* Bi2Al4O9 in Pbam, No. 55, -2% (001) biaxial strain: DFT-PBEsol longest distance from O to its first shell of neighbours 2.171 Å, strain normal to the (001) plane 1.198 %
* InCoAu2Sn2 in Immm, No. 71: DFT-PBEsol density 11.58 g/cm³, mean distance to the nearest neighbour 2.737 Å, lattice constant a 3.191 Å, lattice constant b 4.335 Å, lattice constant c 16.69 Å, mean distance from the Co site to its 8 nearest neighbours 2.672 Å
* ordered Ta0.5Nb0.5N in P-6m2, No. 187: DFT-PBE (remark: doubtful) density of states within about 0.2 eV of the Fermi level 0.065 states/eV per atom
* RhCo in P-6m2, No. 187: DFT-r2SCAN magnetic moment 1.10 μB per atom
* HfTe in P-6m2, No. 187: SevenNet-0 (machine-learned potential) (remark: without LO-TO splitting) highest zone-center phonon 169 cm⁻¹
* 27R-SiC: DFT-PBEsol lattice constant a 3.078 Å, lattice constant c 67.99 Å, density 3.223 g/cm³, mean distance to the nearest neighbour 1.884 Å, shortest distance from Si to another atom 1.883 Å; vs experiment: a = 3.08, c = 68 Å (27R), density 3.21 g/cm³ (27R)
* Mn3CoB4 in Pm, No. 6: DFT-r2SCAN (remark: doubtful: it includes the strain energy of another functional's geometry) formation energy -0.38 eV per atom
* CdMnTe2 in Cm, No. 8, -0.75% (001) biaxial strain: DFT-PBE electron effective mass 0.16 electron masses
* ThHg2 in P6_3/mmc, No. 194, -1.2% (10-10) biaxial strain: MACE-MPA-0 (machine-learned potential) (remark: without LO-TO splitting) highest zone-center phonon 129 cm⁻¹
* NiAsSe3 in C2/m, No. 12: rev-vdW-DF2 shortest distance from As to its first shell of neighbours 2.564 Å, longest distance from As to its first shell of neighbours 2.683 Å
* FeCoPd2 in Fm-3m, No. 225: DFT-r2SCAN volume 13.6 Å³ per atom
* CdO in Fm-3m, No. 225: LDA+U computed band gap 0.00 eV; vs experiment: band gap 0.84 eV (rocksalt, 300 K, indirect)
* AuCu3-type ScIn3: DFT-PBEsol bulk modulus 66 GPa
* Cu2Ti3TeP6O24 in R3, No. 146, +3% (0001) biaxial strain: DFT-r2SCAN lattice constant a 8.923 Å, lattice constant c 20.48 Å, density 3.415 g/cm³, mean distance to the nearest neighbour 1.627 Å, shortest distance from Cu to its first shell of neighbours 2.224 Å, longest distance from Cu to its first shell of neighbours 2.393 Å
* Li2SnN2 in P-3m1, No. 164, ε_[0001] = +1%, uniaxial: DFT-PBEsol static dielectric constant 17.1
* TiSi2-type TiGe2: DFT-r2SCAN volume 15.8 Å³ per atom; vs experiment: volume 15.97 Å³/atom (diffraction)
* Nb3V3Sn2 in R32, No. 155, -0.8% (0001) biaxial strain: DFT (LDA) strain normal to the (0001) plane 1.028 %
* Cs2AuAlCl6 in Pmn2_1, No. 31, at 4 gigapascals: PET-OMat-S (machine-learned potential) volume 25.7 Å³ per atom
* Ga2InN3 in R3: mBJ hole mass (harmonic mean over directions) 0.536 m_e
* Hf2Zr3CN4 in R-3m, No. 166: PET-MAD-S 1.6 (machine-learned potential) volume 12.1 Å³ per atom
* olivine LiFePO4: MACE-MPA-0 (machine-learned potential) (remark: not the ground state) volume 10.9 Å³ per atom; vs experiment: volume 10.39 Å³/atom (293 K, diffraction)
* WSn2Se6 in C2/m, No. 12: optB88-vdW formation energy -0.26 eV per atom
* Ta5NbN6 in Cm, No. 8, +1% (010) biaxial strain: RPBE density of states within about 0.4 eV of the Fermi level 0.116 states/eV per atom
* MgGeN2 in P3m1, No. 156, -2% (0001) biaxial strain: DFT-PBEsol computed band gap 0.38 eV; vs experiment: MgGeN2 (Pna21): band gap 4.28 eV (film, optical transmittance)
* ordered PbGe0.5Si0.5O4 in Pm, No. 6: DFT-PBEsol computed smallest direct gap 0.311 eV
* NiAs-type MoN in P6_3/mmc, No. 194, ε_[1-100] = -1%, uniaxial: DFT-PBE energy relative to the unstrained cell 1.555 meV/atom, uniaxial stress, positive in tension -4.770 GPa
* KLaTi2O6 in Amm2, No. 38, +1% (001) biaxial strain: DFT-PBEsol (remark: without LO-TO splitting) highest zone-center phonon 704 cm⁻¹
* LiCuBr2 in P-4m2, No. 115, -1.5% (001) biaxial strain: PBE+D3(BJ) (remark: without LO-TO splitting) highest zone-center phonon 347 cm⁻¹
* cubic SrF2, +1.2% (110) biaxial strain: MACE-MPA-0 (machine-learned potential) volume 17.2 Å³ per atom; vs experiment: unstrained SrF2 (Fm-3m): volume 16.26 Å³/atom (diffraction)
* ZrSnSSe3, sheet: HSEsol (remark: doubtful: the gap is so narrow that the bands may be crossed or inverted) computed band gap 0.14 eV
* 1T-MoTe2 in P-3m1, No. 164, at 1 gigapascals: HSEsol computed band gap 0.00 eV; vs experiment: MoTe2 (P63/mmc) at ambient pressure: band gap 1.0 eV (single crystal, resistivity versus temperature)
* CaTiMoO6 in P312, No. 149: LAK (remark: doubtful) hole mass (harmonic mean over directions) 2.042 m_e